Simulation summary

| crystal | symmetry | case | experimental value | method | remark | result |
|---|---|---|---|---|---|---|
| SrMgS$_2$ | R-3m | under uniaxial strain of +1% in the [11-20] direction | - | LAK | - | volume 22.7 Å³ per atom |
| CdInAlO$_4$ | Imma | (001) biaxial strain, ε$_∥$ = +4.5%, ε$_⊥$ = 0 | - | PBE | - | calculated smallest direct gap 1.031 eV |
| La3NbO7 | Cmcm | -2.4% uniaxial strain along [100] | unstrained La3NbO7 (phase not stated): band gap 3.9 eV (powder) | HSE06@PBE | - | calculated band gap 4.82 eV |
| WO3 | Pm-3m | - | WO3 (phase not stated): band gap 2.6 eV (direct) | PBEsol+SOC | - | calculated band gap 0.34 eV |
| Sc2AlGaO6 | R3 | +2.4% biaxial strain in the (0001) plane | - | PBE | - | energy relative to the unstrained cell 14.63 meV/atom; mean in-plane stress, positive in tension 9.288 GPa |
| MgScSe$_2$I | I-4m2 | +1.5% [001]/[100] shear strain | - | HSE06 | - | calculated band gap 2.68 eV |
| delta-MoN | P6$_3$mc | - | volume 10.01 Å³/atom (diffraction) | PET-OMAD-S (machine-learned potential) | - | volume 9.8 Å³ per atom |
| PtPdSi2 | P21/m | - | - | PET-OMat-S (machine-learned potential) | - | volume 15.2 Å³ per atom |
| KRuO4 | I41/a | +3% biaxial strain in the (110) plane | unstrained KRuO4 (I41/a): density 3.32 g/cm³; unstrained KRuO4 (scheelite type, I41/a): a = 5.609, c = 12.991 Å (X-ray diffraction) | PBEsol | - | lattice constant c 12.96 Å; density 3.280 g/cm³; mean distance to the nearest neighbour 1.905 Å; shortest distance from Ru to its first shell of neighbours 1.730 Å; longest distance from Ru to its first shell of neighbours 1.730 Å; strain normal to the (110) plane -2.174 % |
| In$_4$NAs$_3$ | R3m | ε$_{biax}$ = -1.2% in the (10-10) plane | - | PET-OMAD-S (machine-learned potential) | - | volume 24.5 Å³ per atom |
| HfSSe | - | sheet | - | LDA | doubtful | electron affinity 5.30 eV |
| ordered Zr$_{0.5}$Ti$_{0.5}$Se$_2$ | P2/m | ε$_{biax}$ = -0.5% in the (100) plane | - | PBE+D3(BJ) | - | density of states within about 0.2 eV of the Fermi level 0.222 states/eV per atom; energy relative to the unstrained cell 0.530 meV/atom; mean in-plane stress, positive in tension -0.648 GPa |